First-principles data

| formula | space group | case | theory | remark | highest Γ-point phonon frequency [1/cm] | measured |
|---|---|---|---|---|---|---|
| monoclinic TaSiC2 | Pm | - | MACE-MPA-0 (machine-learned potential) | without LO-TO splitting | 694 | - |
| Ta3SeI7 | P63mc | - | PET-MAD-S 1.6+D3(BJ) (machine-learned potential) | without LO-TO splitting | 279 | - |
| orthorhombic PbSnSSe | Pmm2 | sheared by +3% between the [010] and [100] axes | SevenNet-l3i5 (machine-learned potential) | without LO-TO splitting | 163 | - |
| Bi2SbCl | R-3m | - | PET-OMat-S (machine-learned potential) | without LO-TO splitting | 131 | - |
| Sn3GeO8 | Cmmm | - | rigid-ion Morse (force field) | without LO-TO splitting | 890 | - |
| ε-molybdic anhydride | - | - | rVV10 | without LO-TO splitting | 995 | MoO3 (alpha, orthorhombic layered, Pnma): highest zone-centre phonon = 992 cm⁻¹ (300 K, micro-Raman) |
| LiNbO3-type magnesium titanium trioxide | - | - | GGA-PBEsol | without LO-TO splitting | 781 | MgTiO3 (R-3): highest zone-centre phonon = 714 cm⁻¹ (powder, 293 K, Raman spectroscopy) |
| AuCu3-type LaPd3 | - | biaxial ε∥ = -3%, (001) plane | PET-MAD-S 1.6 (machine-learned potential) | without LO-TO splitting | 168 | - |
| rhombohedral bromide of Millon's base | R3m | under 4 GPa pressure | PBE+D3(BJ) | without LO-TO splitting | 467 | - |
| bütschliite K2CaC2O6 | - | uniaxial strain ∥ [1-100]: +4.5%, transverse dimensions constant | GGA-PBEsol | without LO-TO splitting | 1401 | unstrained K2CaC2O6 (R-3m): highest zone-centre phonon = 1401 cm⁻¹ (Raman spectroscopy) |
| tetragonal ScCd2AsO6 | P4/mmm | - | PET-OMat-S (machine-learned potential) | without LO-TO splitting | 808 | - |
| cubic LiRuZn2 | Fm-3m | - | PET-OMAD-S (machine-learned potential) | without LO-TO splitting | 405 | - |
| orthorhombic ordered Nb0.5Ta0.5O2 | Cmmm | - | PET-OMat-S (machine-learned potential) | without LO-TO splitting | 667 | - |
| orthorhombic NbVN2 | Pmm2 | - | SevenNet-l3i5 (machine-learned potential) | without LO-TO splitting | 605 | - |
| CaAl2Si2-type BaMg2As2 | P-3m1 | - | GGA-PBE | without LO-TO splitting | 263 | - |
| rhombohedral ordered Mg0.5Zn0.5HfO3 | R3 | - | MACE-MPA-0 (machine-learned potential) | without LO-TO splitting | 625 | - |
| hexagonal rhenium | P6_3/mmc | uniaxially strained by +1% along [0001] | GGA-PBEsol | without LO-TO splitting | 174 | - |
| zinc blende ZnS | F-43m | under 6 GPa pressure | GGA-PBE | without LO-TO splitting | 297 | ZnS (F-43m) at ambient pressure: highest zone-centre phonon = 278 cm⁻¹ (at 16 K, by Raman scattering) |
| hexagonal-diamond Ge | P63/mmc | +2.4% uniaxial strain along [11-20], other dimensions held | AM05 | without LO-TO splitting | 280 | unstrained Ge (4-layer polytype, P63/mmc): highest zone-centre phonon = 299 cm⁻¹ (powder, Raman) |
| rhombohedral RbLaS2 | R-3m | biaxial ε∥ = -2%, (0001) plane | PET-OMat-S (machine-learned potential) | without LO-TO splitting | 243 | - |
| rhombohedral In3Ga4Sb7 | R3m | - | PET-OMAD-S (machine-learned potential) | without LO-TO splitting | 210 | - |
| rhombohedral ordered Mg0.5Zn0.5O | R-3m | biaxial ε∥ = -1.5%, (0001) plane | PET-OMat-S (machine-learned potential) | without LO-TO splitting | 537 | - |
| cubic indium mononitride | F-43m | uniaxially strained by -2% along [111] | DFT-LDA | without LO-TO splitting | 477 | InN (F-43m): highest zone-centre phonon = 457 cm⁻¹ (film, Raman scattering) |
| 2H-copper(I) gallium oxide | - | biaxial ε∥ = -1.5%, (0001) plane | PBEsol+D3(BJ) | without LO-TO splitting | 786 | unstrained CuGaO2 (rhombohedral delafossite, R-3m): highest zone-centre phonon = 729 cm⁻¹ (Raman spectroscopy) |